## Zn2PBr in R-3m
r2SCAN results
heat of formation: -0.38 eV/atom

## tin dioxide (SnO2) in P3_221
r2SCAN results
E − E_rutile: 420.7 meV/atom

## NbLiS3 in R-3, +1.5% uniaxial deformation along [1-100], cell otherwise fixed
PBEsol results
E_strain: 0.986 meV/atom
σ (uniaxial, tension positive): 1.268 GPa

## TiNb2HfO8 in Pm
r2SCAN results
density of states N(E) averaged over approximately E_F ± 0.4 eV: 0.437 states/eV per atom

## indium nitride (InN), -1% uniaxial strain parallel to [0001]
GFN1-xTB (tight binding) results
mean atomic volume: 17.3 Å^3/atom
expt.: unstrained InN (P63mc): volume 15.39 Å³/atom (diffraction)

## BSCCO-2212 (Cu2CaSr2Bi2O8) in I4/mmm
PBE+D3(BJ) results
mean atomic volume: 14.3 Å^3/atom

## ZnCdMg2O4 in Pm, under biaxial strain of +1.6% in the (001) plane
GW (G0W0@PBE) results
calculated E_g (direct): 2.367 eV

## CoMgO2 in P3m1
WC results
remark: not the ground state
magnetic moment: 0.75 Bohr magnetons per atom

## Al2Ru3Nb in Cmmm, +3.6% uniaxial strain parallel to [001]
MACE-MPA-0 (machine-learned potential) results
E_strain: 17.78 meV/atom
σ (uniaxial, tension positive): 10.41 GPa

## Co4CdMgO8 in F-43m, +1.5% equibiaxial strain in (110), other strain components zero
PBE results
calculated band gap: 0.56 eV

## IrZrSi2 in Pmc2_1
PBEsol results
mean atomic volume: 15.8 Å^3/atom

## monoclinic TaBiBa2O6, under biaxial strain of -0.5% in the (100) plane
PET-OMAD-S (machine-learned potential) results
mean atomic volume: 15.5 Å^3/atom